Compound & Symmetry & Case & Theory & Remark & Result & expt. \\
\hline
Ba4Ti2PtO10 & Cmce & +3% uniaxial strain along [010], other dimensions held & PBE & - & mean electron effective mass 1.39 m_e & - \\
Tl2NiF5 & Cmcm & - & PBE+U & - & net magnetic moment 0.00 μB/atom & - \\
BaCdBiF & P4/nmm & uniaxial [001] strain of +2%, laterally clamped & PBEsol & - & calculated smallest direct gap 0.179 eV & - \\
CdBeSeTe & P3m1 & - & HSEsol & - & calculated smallest direct gap 1.986 eV & - \\
WC-type vanadium nitride & - & - & LDA (VWN) & doubtful: it includes the strain energy of another functional's geometry & energy relative to the rocksalt structure -208.4 meV/atom & - \\
ScNbMo2Fe2 & Imm2 & - & PBEsol & - & density of states within about 0.2 eV of the Fermi level 1.079 states/eV per atom & - \\
Cd2SeTe & P3m1 & - & PBE & without LO-TO splitting & highest zone-center phonon frequency 164 cm-1 & - \\
In2AlP3 & P3m1 & - & PBE & - & density 3.955 g/cm³; mean distance to the nearest neighbour 2.473 Å; lattice constant a 4.102 Å; lattice constant c 20.14 Å; mean distance from the P site to its 4 nearest neighbours 2.515 Å & - \\
Ni3TeO6 (nickel orthotellurate) & R3 & - & PBEsol & - & calculated band gap 0.22 eV & band gap = 2.6 eV (single crystal, optical transmittance) \\
Cd2ZnTe3 & Imm2 & -3% biaxial strain parallel to (010), zero out-of-plane strain & PW91 & - & hole mass (harmonic mean over directions) 0.188 m_e & - \\
GaB3N2P2 & Imm2 & +0.8% biaxial strain in the (010) plane & PBE0 & - & calculated smallest direct gap 3.198 eV & - \\
PtCo3SiS2 & R-3m & - & MACE-MPA-0 (machine-learned potential) & - & formation energy -0.12 eV/atom & - \\
Rb4AgCl5 & Immm & - & PBE & doubtful & hole mass (harmonic mean over directions) 3.394 m_e & - \\
ordered Hf0.5Zr0.5O2 & P-4m2 & +1.5% (001) biaxial strain & revPBE & - & volume 11.9 Å³/atom & - \\
SnSSe & - & free-standing 2D crystal, isotropic in-plane strain of -1.2% & PBE+D3(BJ) & doubtful & ionization energy 5.81 eV & - \\
ordered CsTa0.5Nb0.5O3 & P4/mmm & - & SevenNet-l3i5 (machine-learned potential) & - & shear modulus (Hill average) 107.6 GPa; Young's modulus (Hill average) 267.3 GPa; elastic constant C11 339.9 GPa; elastic constant C12 90.69 GPa; elastic constant C13 90.18 GPa; elastic constant C33 334.9 GPa & - \\
orthorhombic Ag3Sn & - & - & PBE & - & longest distance from Ag to its first shell of neighbours 3.066 Å & - \\
YCoS3 & Pm-3m & - & PET-OMat-S (machine-learned potential) & - & formation energy -0.75 eV/atom & - \\
BaSnNb2O6 & P4/mmm & -3% biaxial strain in the (001) plane & SevenNet-0 (machine-learned potential) & - & volume 13.5 Å³/atom & - \\
AuSbS2 & R3m & - & r2SCAN & - & density of states within about 0.2 eV of the Fermi level 0.181 states/eV per atom; mean Fermi velocity 4.354 10⁵ m/s & - \\
ordered Sn0.75Ge0.25O & Cm & pressurized to 8 GPa & rev-vdW-DF2 & - & hole mass (harmonic mean over directions) 1.028 m_e & - \\
Ti5AlI2 & I4/mmm & ε_[001] = -1%, uniaxial & PBE+D3(BJ) & doubtful: the average over energy may be far from the value at the Fermi level itself, and can even change the other way & density of states within about 0.2 eV of the Fermi level 1.018 states/eV per atom & - \\
ordered Sn0.25Ge0.75Te & R3m & - & PET-OMat-S (machine-learned potential) & - & formation energy -0.14 eV/atom & - \\
stannite-type Cu2HgGeS4 & - & +2% (001) biaxial strain & PBEsol & - & volume 19.7 Å³/atom & unstrained Cu2HgGeS4 (I-42m): volume = 19.84 Å³/atom (diffraction) \\